{"compound": "LaCu4In", "space_group": "F-43m", "method": "r²SCAN", "E_f [eV per atom]": -0.2}
{"compound": "Al₂Mg₂S₃Te₂", "space_group": "P3̄m1, trigonal", "method": "SCAN+rVV10", "E_f [eV per atom]": -1.2}
{"compound": "Mg3IrCu2", "space_group": "P-3m1", "method": "HSE06", "remark": "doubtful: it includes the strain energy of another functional's geometry", "E_f [eV per atom]": -0.2}
{"compound": "InGa2P2Sb", "space_group": "Cm", "method": "MACE-MPA-0 (machine-learned potential)", "E_f [eV per atom]": -0.2}
{"compound": "Zn₂Ag₂SrBa", "space_group": "P3̄m1, trigonal", "method": "HSE06", "remark": "doubtful: it includes the strain energy of another functional's geometry", "E_f [eV per atom]": -0.2}
{"compound": "MgGeO3", "space_group": "P21/m", "method": "MACE-MPA-0+D3(BJ) (machine-learned potential)", "E_f [eV per atom]": -2.3, "measured": "MgGeO3 (phase not stated): formation enthalpy -1208.3 kJ/mol (298 K)"}
{"compound": "SrPt2GaGe", "space_group": "P4/nmm", "method": "HSE06", "remark": "doubtful: it includes the strain energy of another functional's geometry", "E_f [eV per atom]": -0.9}
{"compound": "ZnHg₃Se₂Te₂", "space_group": "R3m, rhombohedral", "method": "r²SCAN", "E_f [eV per atom]": -0.3}
{"compound": "CuAu-ordered InCuS₂", "method": "PET-OMat-S+D3(BJ) (machine-learned potential)", "E_f [eV per atom]": -0.5, "measured": "InCuS2 (I-42d): formation enthalpy -221.7 kJ/mol"}
{"compound": "InAgSeSO₈", "space_group": "Cm, monoclinic", "method": "HSE06", "E_f [eV per atom]": -1.1}
{"compound": "Zr₂HfO", "space_group": "C2/c, monoclinic", "method": "r²SCAN", "E_f [eV per atom]": -1.5}
{"compound": "Sn₂Ni₄YLa", "space_group": "P6̄m2, hexagonal", "method": "vdW-DF", "remark": "doubtful: it includes the strain energy of another functional's geometry", "E_f [eV per atom]": -0.4}
{"compound": "Pb₂MgS₂Se", "space_group": "P3m1, trigonal", "method": "HSE06", "E_f [eV per atom]": -0.8}
{"compound": "Al₃In₂Sc₃N₈", "space_group": "R3m, rhombohedral", "method": "r2SCAN+D3(BJ)", "E_f [eV per atom]": -1.3}
{"compound": "Al₄Se₃SCl₄", "space_group": "P3m1, trigonal", "method": "rev-vdW-DF2", "E_f [eV per atom]": -1.3}
{"compound": "Ni10Si2Se3S", "space_group": "Amm2", "method": "SevenNet-0 (machine-learned potential)", "remark": "doubtful: it includes the strain energy of another functional's geometry", "E_f [eV per atom]": -0.4}
{"compound": "ordered Cs₀.₄Li₀.₆Br", "space_group": "C2/m, monoclinic", "method": "PBEsol", "E_f [eV per atom]": -1.8}
{"compound": "Hg₄Mg₄RbCsAs₆", "space_group": "Fmmm, orthorhombic", "method": "LDA", "remark": "doubtful: it includes the strain energy of another functional's geometry", "E_f [eV per atom]": -0.4}
{"compound": "AgCdPd₁₂Pt₂", "space_group": "I4/mmm, tetragonal", "method": "r²SCAN", "E_f [eV per atom]": -0.1}
{"compound": "In₃Hf₅", "space_group": "P4/mmm, tetragonal", "method": "BEEF-vdW", "remark": "doubtful: it includes the strain energy of another functional's geometry", "E_f [eV per atom]": -0.1}
{"compound": "Pb₃Sn₅Ca₄Eu₂", "space_group": "C2, monoclinic", "method": "PBEsol", "E_f [eV per atom]": -0.5}
{"compound": "AuAgO₂", "space_group": "P2₁/m, monoclinic", "method": "rev-vdW-DF2", "E_f [eV per atom]": -0.1}
{"compound": "Pb₄GeSe₅", "space_group": "I4, tetragonal", "method": "SevenNet-0 (machine-learned potential)", "E_f [eV per atom]": -0.5}
{"compound": "Fe₅HfB₂", "space_group": "Immm, orthorhombic", "method": "r2SCAN+rVV10", "remark": "doubtful: it includes the strain energy of another functional's geometry", "E_f [eV per atom]": -0.3}
{"compound": "CoSc₂SiGe", "space_group": "C2/m, monoclinic", "method": "HSE06", "E_f [eV per atom]": -0.8}
{"compound": "Ge₂Bi₂Se₅", "space_group": "P3̄m1, trigonal", "system": "two-dimensional structure, 1 layer", "method": "LDA", "remark": "doubtful: it includes the strain energy of another functional's geometry", "E_f [eV per atom]": -0.3}
{"compound": "Cd₃ZnZr₈O₂", "space_group": "P1, triclinic", "method": "r²SCAN", "E_f [eV per atom]": -0.9}
{"compound": "ScAu2AgGa2", "space_group": "P-3m1", "method": "SOGGA", "remark": "doubtful: it includes the strain energy of another functional's geometry", "E_f [eV per atom]": -0.5}
{"compound": "Ga₂BP₃", "space_group": "Cm, monoclinic", "method": "r²SCAN", "E_f [eV per atom]": -0.3}
{"compound": "Ga₂GeO₅", "space_group": "Pnnm, orthorhombic", "method": "GAM", "E_f [eV per atom]": -1.7}
{"compound": "Sn₅Co₂Lu₂La₂", "space_group": "Cm, monoclinic", "method": "r²SCAN", "E_f [eV per atom]": -0.5}
{"compound": "BiCdAsO₅", "space_group": "P1̄, triclinic", "method": "PBEsol", "E_f [eV per atom]": -1.3}